Simulation summary

* Mn3FeSi4 (#146), +2% strain applied along the [0001] axis: MACE-MPA-0 (machine-learned potential) volume per atom 11.7 Å3/atom
* hexagonal rhenium diboride: r²SCAN volume per atom 9.1 Å3/atom [measured: volume 9.08 Å³/atom (diffraction)]
* wolframite-type scandium tantalate, -1.5% (001) biaxial strain: PBEsol softest optical mode frequency at q = 0 (negative if unstable) 113.8 cm^-1
* ordered Ta0.5Nb0.5Si0.75Ge0.25 (#6), under biaxial strain of +1.5% in the (001) plane, other dimensions fixed: PBEsol+SOC DOS within ~0.2 eV of E_F 0.426 states/eV per atom
* NiAgAl2 (#160): PBE DOS within ~0.2 eV of E_F 0.498 states/eV per atom, mean Fermi speed 5.261 10⁵ m/s
* Hf2TiCN2 (#164): r²SCAN volume per atom 11.2 Å3/atom
* zinc selenide (ZnSe): r2SCAN+rVV10 ΔE_f -0.82 eV per atom [measured: formation enthalpy -163 kJ/mol]
* WSi (P-6m2): PBE (ρλ)_ab 21.59 10⁻¹⁶ Ω m², ρ × λ parallel to the c axis 13.91 10⁻¹⁶ Ω m²
* Nb2MnCo3 (P63/mmc): PET-OMat-S (machine-learned potential) ΔE_f -0.19 eV per atom
* ordered Nb0.5Ta0.5Si (#25): PBEsol DOS within ~0.2 eV of E_F 0.378 states/eV per atom, mean Fermi speed 6.393 10⁵ m/s
* ordered MoS0.25Se1.75 (#8), +2.4% (100) biaxial strain: LDA CBM effective mass 0.71 m_0
* RuSi2 (#225): r²SCAN volume per atom 15.0 Å3/atom
* InAl2As3 (#156): PET-OMAD-S (machine-learned potential) B_0 62 GPa
* ordered Sn0.75Si0.25O2 (#3): PBEsol CBM effective mass 0.21 m_0
* Ba2ZrTiO6 (Fm-3m): PBEsol ΔE_f -3.34 eV per atom
* ordered Sc0.75In0.25N (#12): PBEsol ΔE_f -1.47 eV per atom
* HfNbCN (#160), +3% strain applied along the [1-100] axis: PBE computed E_g 0.00 eV
* bismuth-IV, shear strain of +3.6% between the [010] and [100] directions: rVV10 computed E_g 0.00 eV [measured: Bi (phase not stated): band gap 0.8 eV (monolayer, planar honeycomb bonded to SiC(0001), topologically nontrivial gap)]
* titanium monosilicide (TiSi) (#65), -1.6% (010) biaxial strain: AM05 volume per atom 13.8 Å3/atom
* La2Ag3Cu3Al4 (#38), -0.8% strain applied along the [010] axis: r²SCAN computed E_g 0.00 eV
* Ga3P2As (#44): r²SCAN computed direct band gap 1.841 eV
* Co3NiSi8 (#65), -1% strain applied along the [100] axis: GFN1-xTB (tight binding) elastic strain energy 0.600 meV per atom, applied uniaxial stress (σ > 0 for tension) -1.043 GPa
* HfTi2W3N6 (P3m1): r²SCAN volume per atom 10.2 Å3/atom
* famatinite Cu3SbS4 (I-42m), -0.75% biaxial strain in the (001) plane: r²SCAN perpendicular strain ε_⊥ along the (001) normal 0.936 %